First-principles data

With vdW-DF-cx, we obtain for a Sc_{Y} center in AuCu4Y in F-43m, cubic (1 in 4) (remark: doubtful: it includes the strain energy of another functional's geometry) a substitutional energy of 0.20 eV.
Calculations on ordered ZnSi0.75Ge0.25N2 in P1, triclinic with PET-MAD-S 1.6 (machine-learned potential) yield a Voigt–Reuss–Hill shear modulus of 116.9 GPa, a modulus of elasticity (Hill average) of 292.6 GPa, a highest Γ-point phonon frequency of the simulation cell of 901.2 cm-1 and a mixing energy relative to ZnGeN2 and ZnSiN2 in the Pna21 structure of 4.612 meV per atom.
Calculations on a Li_{i}^{0} center in As3B2Ga in P3m1, trigonal (24-atom cell) with GGA-PBEsol yield a calculated highest occupied to lowest unoccupied eigenvalue gap of 0.000 eV.
With GGA-PBEsol, we obtain for a Ni2Se2Tl(101) slab in I4/mmm, tetragonal (3.7 Å film) an electronic density of states near the Fermi level (within about 0.2 eV) of 0.777 states/eV per atom.
With SevenNet-l3i5+D3(BJ) (machine-learned potential), we obtain for a sheet of alpha-PtO2 in P-3m1 (5 layers) a cleaving energy of 0.71 J/m2.
With HSEsol, we obtain for a V_{Cu}^{0} center (site 1 of 2) in BiClCu3O8Se2 in Pmmn, orthorhombic (30-atom cell) (remark: doubtful) a calculated largest spacing between adjacent energy levels near the Fermi level of 1.325 eV.
With GGA-PBEsol, we obtain for Pt2ScTa in Amm2, orthorhombic a calculated energy band gap of 0.00 eV.
Calculations on an O2Zr(100) slab in P42/nmc, tetragonal (9.0 Å film) with PET-MAD-S 1.6 (machine-learned potential) yield a surface energy σ of 1.67 J/m2. Measurements on O2Zr (tetragonal, P42/nmc) find a mean surface energy of 0.9 J/m² (powder, nanostructure, surface enthalpy, nanocrystalline, area from XRD crystallite size, oxide melt solution calorimetry).
With MACE-MPA-0 (machine-learned potential), we obtain for the (100) surface of Sr2FeO3Cl in P4/nmm (7.7 Å film) (remark: not the ground state) a surface energy σ of 0.69 J/m2.
With GGA-PBEsol, we obtain for orthorhombic GeNi a cell parameter a of 5.327 Å, a lattice constant b of 3.430 Å, a c lattice constant of 5.745 Å, a crystallographic density Dx of 8.309 g cm⁻³, an average nearest-neighbour interatomic distance of 2.325 Å and a minimum nearest-neighbour distance of 2.325 Å. Measurements on GeNi (Pnma) find a = 5.381, b = 3.428, c = 5.811 Å (diffraction, on the paper's own axes).
With r2SCAN+D3(BJ), we obtain for a V_{N}^{0} center (next to 1 Al and 3 In) in ordered In0.5Al0.5N in P3m1, trigonal (36-atom cell) (remark: doubtful) a total spin moment ms of the cell of 0.469 Bohr magnetons and a maximum site-projected spin moment of 0.023 Bohr magnetons.
With SevenNet-l3i5 (machine-learned potential), we obtain for O3-type CrNaS2 an average volume per atom of 18.1 Å3/atom. Measurements on it find a volume of 17.67 Å³/atom (4 K, diffraction).
Calculations on a Sn_{Sb} center in As2In3Sb in P3m1, trigonal (1 in 4) with PBEsol+D3 (remark: doubtful: the moment doesn't fit the electron count, so bands are partly filled on this k-mesh) yield a calculated highest occupied to lowest unoccupied eigenvalue gap of 0.000 eV.
Calculations on a CuPt-ordered GaP0.5As0.5(11-20) slab (8.0 Å film) with PBE+D3 yield an ionization potential (IP) of 5.20 eV.
Calculations on an ordered K0.5Na0.5H(110) slab in P4/mmm, tetragonal (7.7 Å film) with LDA yield a calculated energy band gap of 2.43 eV.
With WC, we obtain for a hexagonal diamond Si(10-10) slab in P63/mmc, hexagonal (9.9 Å film, hydrogen-capped) a CBM depth below vacuum of 3.81 eV.
With GGA-PBEsol, we obtain for a GaTe2Tl(101) slab in I4/mcm, tetragonal (7.9 Å film) an average nearest-neighbour interatomic distance of 2.740 Å, a film thickness t from the outermost nuclear positions of 6.284 Å and a minimum nearest-neighbour distance of 2.474 Å.
With PET-OMAD-S (machine-learned potential), we obtain for a S_{Se}^{0} center in S2SeSn3 in P-3m1, trigonal (24-atom cell, from the pure elements) a ΔEf of -0.01 eV.
Calculations on Ag2BiLi4Pb in R3m, rhombohedral with GGA-PBEsol yield an electronic density of states near the Fermi level (within about 0.2 eV) of 0.204 states/eV per atom, a Voigt–Reuss–Hill shear modulus of 19.44 GPa, a modulus of elasticity (Hill average) of 51.16 GPa, a single-crystal elastic constant C11 of 87.80 GPa, a single-crystal elastic constant C12 of 31.04 GPa and a single-crystal elastic constant C13 of 19.60 GPa.
Calculations on an α-quartz GeO2(0001) slab (9.6 Å film) with PET-OMAD-S (machine-learned potential) yield a surface energy σ of 0.65 J/m2.
With GGA-PBEsol, we obtain for MgO3Zn2 in Cm, monoclinic an average volume per atom of 11.9 Å3/atom.
Calculations on a V_{O}^{0} center in N2NiO6 in Pa-3, cubic (36-atom cell, from the pure elements) with GGA-PBE yield a ΔEf of 1.22 eV.
With GGA-PBE, we obtain for a chalcopyrite CuInSe2(110) slab in I-42d, tetragonal (8.3 Å film) a CBM depth below vacuum of 4.42 eV. In the lab, CuInSe2 (I-42d) shows an electron affinity of 4.58 eV.
With PBE+D3, we obtain for Ga substituting for Si (site 1 of 2) in GeSi3O8 in P-4 (1 in 6) a calculated largest spacing between adjacent energy levels near the Fermi level of 4.539 eV and a calculated highest occupied to lowest unoccupied eigenvalue gap of 0.273 eV.